First-principles data

1. intermetallic W2CuPd3 [Pmm2]: HSE06 V/N 14 Å³ per atom
2. Sn3TaS5TeSe2 [Pm]: optB88-vdW V/N 26 Å³ per atom
3. BeZnHg4Se4Te2 [Cm], at 4 GPa: PBEsol V/N 25 Å³ per atom
4. manganese telluride (MnTe) [P4_2/mnm]: MS-B86bl (remark: not the ground state) V/N 34 Å³ per atom; vs experiment: MnTe (P63/mmc): volume 25.70 Å³/atom (300 K, diffraction)